Simulation summary

When Mo<sub>5</sub>GeSi<sub>4</sub> (P4/mmm, no. 123) is calculated with HSE (remark: doubtful), the DOS near E<sub>F</sub> (about ±0.2 eV) is 0.855 states/eV per atom. When Ge<sub>3</sub>Ga<sub>3</sub>Sb<sub>3</sub>SeS<sub>2</sub> (P31m, no. 157) (uniaxially strained by +2% along [11-20]) is calculated with r²SCAN+D3(BJ) (remark: without LO-TO splitting), the maximum zone-center phonon frequency (no LO-TO splitting) is 298 cm^-1. When MgLi<sub>2</sub>SnTe<sub>4</sub> (I-4, no. 82) (at p = 3 GPa) is calculated with HSE, the computed lowest direct band-gap energy E<sub>dir</sub> is 2.273 eV. We ran PET-OMAD-S (machine-learned potential) on Ti2VMoN4 (P-6m2) and found that its lowest q = 0 optical phonon frequency ν<sub>opt</sub> (minus sign if imaginary) is 145.4 cm^-1. We ran PET-OMAD-S (machine-learned potential) on Zn2Y2Cu2As3P (Cm) (-1% biaxial strain in the (001) plane) (remark: without LO-TO splitting) and found that its maximum zone-center phonon frequency (no LO-TO splitting) is 295 cm^-1. When Tl<sub>2</sub>Ga<sub>2</sub>S<sub>3</sub>Se (Cm, no. 8) is calculated with HSE, the computed lowest direct band-gap energy E<sub>dir</sub> is 2.437 eV. When Cr<sub>7</sub>Ge (Pm-3, no. 200) is calculated with BEEF-vdW, the mean atomic volume is 11.9 Å³ per atom. When Mg<sub>3</sub>Zn<sub>4</sub>S<sub>5</sub>Se<sub>2</sub> (R3m, no. 160) is calculated with PBEsol+D3, the mean atomic volume is 21.0 Å³ per atom. We ran r²SCAN on CdInPd<sub>3</sub>Si (R3m, no. 160) and found that its computed E<sub>gap</sub> is 0.00 eV. We ran GAM on CsGaH4 (F-43m) and found that its computed lowest direct band-gap energy E<sub>dir</sub> is 4.504 eV. When GaAl<sub>5</sub>P<sub>5</sub>As (Cm, no. 8) (+2% (001) biaxial strain) is calculated with r²SCAN, the E(ε) − E(0) is 9.586 meV/atom and the mean in-plane stress σ<sub>∥</sub> (positive = tensile) is 3.595 GPa. When ZnSi (R-3m, no. 166) is calculated with BEEF-vdW, the out-of-plane (c-axis) ρλ product is 6.744 10⁻¹⁶ Ω m². When BaLi3 (Pmmm) is calculated with PBEsol+D3(BJ), the DOS near E<sub>F</sub> (about ±0.2 eV) is 0.713 states/eV per atom and the avg. Fermi velocity v<sub>F</sub> is 3.979 10⁵ m/s. We ran AM05 on LiMnBr<sub>4</sub> (I-4, no. 82) and found that its mean atomic volume is 30.7 Å³ per atom. When Sc2TiZnN (P4/mmm) is calculated with PET-OMat-S (machine-learned potential), the lowest q = 0 optical phonon frequency ν<sub>opt</sub> (minus sign if imaginary) is 126.6 cm^-1. In experiments on NiTa2O6 (P42/mnm), the ordered moment is 1.93 μB (for Ni, at 2 K, by neutron diffraction, on a powder). When NiTa<sub>2</sub>O<sub>6</sub> (P4<sub>2</sub>/mnm, no. 136) is calculated with HSE12, the largest local magnetic moment (spin contribution) is 1.783 μ_B.